DFT results

SevenNet-0 (machine-learned potential) gives V4Pt3Co [P4/mmm] a volume of 14.2 Å³/atom. PBEsol gives CsDyS2 [R-3m] a density of 5.346 g/cm³, a mean distance to the nearest neighbour of 2.913 Å, a lattice constant a of 4.035 Å, a lattice constant c of 23.75 Å and a mean distance from the Dy site to its 6 nearest neighbours of 2.742 Å. When CsDyS2 (R-3m) is measured, a = 4.058, c = 24.008 Å. HSE06 predicts that DyAgCu₄ [F4̄3m] has a volume of 15.8 Å³/atom. TM gives LuCu2Si [Cmcm] (+2% biaxial strain in the (100) plane) a density of states within about 0.2 eV of the Fermi level of 0.390 states/eV per atom. PBEsol gives Sc2IrAgAl4 [Amm2] a volume of 17.3 Å³/atom. PET-OMat-S (machine-learned potential) predicts that PtCu3Al6 [P3m1] has a bulk modulus of 109 GPa. LDA predicts that MoIrCo5Al [Amm2] (-1.5% biaxial strain in the (100) plane) has a calculated band gap of 0.00 eV. r2SCAN gives ZrTi₂MoN₄ [R3m] ((0001) biaxial strain, ε = -1%) a strain normal to the (0001) plane of 0.968 %. PBEsol predicts that Fe₂Pt₇ [P3̄1m] has a net magnetic moment of 0.93 μB/atom. optB88-vdW gives TiZr2Ru4Ge2Si2 [Immm] a density of states within about 0.4 eV of the Fermi level of 0.676 states/eV per atom. MS2 predicts that MnAu₂Sn [Fm3̄m] (-0.75% strain applied along the [111] axis) has a net magnetic moment of 1.07 μB/atom. PBEsol predicts that Ti₂MoGe₂Si₄ [C222] has a density of states within about 0.2 eV of the Fermi level of 0.301 states/eV per atom. HISS gives MoP₂ [Cmc2₁] (P = 6 GPa) a calculated band gap of 0.00 eV. Experiment gives MoP2 (orthorhombic Cmc21) at ambient pressure a band gap of 0 eV (metallic, no gap). LDA gives V₆WFe [P4/mmm] a calculated band gap of 0.00 eV. N12 predicts that TiCoIrAl [P4₂22] (remark: doubtful: it includes the strain energy of another functional's geometry) has a formation energy of -0.76 eV/atom. r2SCAN+rVV10 predicts that HfTiVTe6 [P3m1] has a volume of 28.0 Å³/atom.